formula	space group	case	method	remark	result	experiment
cubic SrVO3	Pm-3m	bands: r2scan, kelvin: 600	r2SCAN+DMFT on the frontier bands at 600 K, paramagnetic	-	paramagnetic DMFT energy gap in a low-energy model of the frontier bands 0.0 eV	-
manganese telluride MnTe₂	#58	-	DFT-r2SCAN	-	ΔHf -0.38 eV/atom	MnTe2 (Pa-3): formation enthalpy -124.7 kJ/mol, or -0.4308 eV/atom (powder, 298 K, EMF with liquid electrolyte)
lanthanum molybdenum oxide La₂MoO₆	#121	-	SCAN	-	net spin moment 0.00 μB per atom	-
niobium technetium phosphide NbTcP₂	#187	-	DFT-r2SCAN	-	bulk modulus B0 211 GPa	-
cobalt germanide Co₇Ge₂	#229	-	DFT-r2SCAN	-	max. atomic moment 2.03 Bohr magnetons; saturation magnetization 1.30 T; modulus of the electron spin polarization P(EF) 43 %; ferromagnetic stabilization energy relative to the lowest competing magnetic order 96 meV per magnetic atom	-
chromium iridium selenide Cr₂IrSe₅	#15	-	r2SCAN+rVV10	-	ΔHf -0.58 eV/atom	-
Be7Ni8Cr14Sn2O40	Pm	-	DFT-r2SCAN	-	max. atomic moment 2.46 Bohr magnetons; saturation magnetization 0.24 T; ferromagnetic stabilization energy relative to the lowest competing magnetic order -47 meV per magnetic atom	-
ruthenium germanide Ru₃Ge₂	#62	-	DFT-r2SCAN	-	mass density 10.65 g/cm3; E_hull (compound itself excluded from the hull) 87 meV atom⁻¹; atomisation energy per atom 5.46 eV/atom; density of states at the Fermi energy 0.57 per eV per atom	-
Cr3Si-type Nb₃Sb	-	-	DFT-r2SCAN	-	V/N 18.4 A^3/atom	volume 18.24 Å³/atom (diffraction)
SrBiMnFeO₆	#146	(02-21) slab	r2SCAN+U	may be polar	γ_surf 1.21 J/m²	-
thallium actinium telluride TlAcTe₂	#225	-	r2SCAN+rVV10	-	V/N 33.2 A^3/atom	-
(H3O)Fe2O(AsF5)(AsF6)3F2	C2/m	-	r2SCAN+U+rVV10	-	V/N 13.4 A^3/atom	-
Sc₃AsSe₆	#12	-	r2SCAN+rVV10	-	V/N 25.1 A^3/atom	-
marcasite-type OsTe₂	-	-	DFT-r2SCAN	-	net spin moment 0.00 μB per atom	-
ZnAl₂GeSe₆	#5	-	r2SCAN+rVV10	-	mass density 4.53 g/cm3; atomisation energy per atom 3.71 eV/atom	-
barium nickel palladium oxide Ba₂NiPdO₅	#1	-	r2SCAN+U	-	max. atomic moment 0.85 Bohr magnetons; saturation magnetization 0.00 T; ferromagnetic stabilization energy relative to the lowest competing magnetic order -6 meV per magnetic atom	-